Simulation summary

DFT-PBEsol run on GeSeS [P2/m], on the lattice of PbSeS (remark: doubtful: the gap is so narrow that the bands may be inverted) finished: directionally averaged hole effective mass (harmonic mean) = 0.127 m₀
BEEF-vdW run on Sr6AlGaO2 [P4/mmm], P4/mmm order with 33% unlike pairs finished: theoretical band-gap energy = 0.00 eV
MS-B86bl run on BaAlBr6 [Fm-3m, No. 225], at 1.5 GPa finished: volume per atom = 43.7 Å³/atom
TASK run on SrCu2SiTe4 [I222, No. 23] finished: theoretical Eg^dir = 0.276 eV
DFT-PBEsol run on MgY2HfO6 [R-3, No. 148] finished: ΔHf = -3.44 eV per atom
optB88-vdW run on HfNi4Zn2Ge [P4/mmm, No. 123] finished: volume per atom = 13.0 Å³/atom
optB88-vdW run on TaAgCu [P4/nmm, No. 129], -0.5% uniaxial strain along [100] finished: N(E) within ~0.2 eV of EF = 0.396 states/eV per atom, E(ε) − E(0) = 0.132 meV/atom, axial stress under uniaxial loading (tensile positive) = -0.881 GPa
DFT-HSE06 run on Ca2RuO4 [Cmce, No. 64], at 16 GPa finished: largest local magnetic moment (spin contribution) = 1.483 μB [experiment: Ca2RuO4 (Pbca): ordered moment = 1.3 μB (for Ru, by neutron diffraction, on a powder)]
DFT-PBEsol run on α-Sr2VO4 [I4/mmm], +0.75% biaxial strain in the (001) plane finished: net spin moment = 0.12 Bohr magnetons per atom
rVV10 run on Rb2Sc2Bi2S [I4/mmm, No. 139] finished: ΔHf = -1.00 eV per atom
DFT-HSE06 run on Na3GaI4 [I4/mmm, No. 139], -3% uniaxial strain along [110] finished: theoretical band-gap energy = 2.60 eV
DFT-r2SCAN run on Sc3SnC2 [P63/mmc, No. 194] finished: volume per atom = 16.6 Å³/atom
PET-MAD-S 1.6 (machine-learned potential) run on Mg6SnSiNF [F-43m] finished: Voigt–Reuss–Hill shear modulus = 43.52 GPa, Hill Young's modulus EH = 108.4 GPa, stiffness matrix element C11 = 131.6 GPa, stiffness matrix element C12 = 40.52 GPa, stiffness matrix element C44 = 42.22 GPa, Voigt-Reuss-Hill Poisson ratio ν_VRH = 0.245
HISS run on Pb2SiC [R3m, No. 160], at 1.5 GPa finished: volume per atom = 20.8 Å³/atom
HSE06+D3 run on C8H26Al2N4 [P-1], +2% biaxial strain in the (001) plane finished: lattice parameter along the a axis = 6.196 angstrom, b = 6.969 angstrom, unit-cell parameter c = 8.467 angstrom, calculated density = 1.134 g/cm^3, mean nearest-neighbor separation = 1.180 angstrom, minimum distance from C to its nearest neighbors = 1.091 angstrom
DFT (LDA) run on MoPbO2 [P3m1] finished: ΔHf = -1.45 eV per atom
r²SCAN+D3(BJ)-ATM+SOC run on Ga5N3As2 [C2, No. 5] finished: conduction-band effective mass = 0.09 m₀
DFT-HSE06 run on MgZn4Se2Te3 [R3m] finished: theoretical band-gap energy = 1.61 eV
HSEsol run on Pt2FePd [Imm2, No. 44] finished: N(E) within ~0.2 eV of EF = 0.405 states/eV per atom, near-EF spin polarization = -36.37 %, largest local magnetic moment (spin contribution) = 3.687 μB
DFT-HSE06 run on corundum-type V2O3, +3% uniaxial strain along [11-20] (remark: doubtful) finished: theoretical band-gap energy = 0.79 eV [experiment: unstrained V2O3 (monoclinic, antiferromagnetic insulator, C2/c): band gap = 0.75 eV (single crystal, optical conductivity)]
SCAN+rVV10 run on Pb5CdSeTe5 [P3m1], -0.8% biaxial strain in the (0001) plane finished: conduction-band effective mass = 0.18 m₀
TM run on TaRhCoZn [F-43m, No. 216], +3.6% biaxial strain in the (110) plane finished: net spin moment = 0.26 Bohr magnetons per atom
PET-OMat-S (machine-learned potential) run on W2P3 [C2/m, No. 12] finished: ΔHf = -0.38 eV per atom
DFT (LDA) run on Fe2As2O7 [P21/c] finished: theoretical band-gap energy = 0.00 eV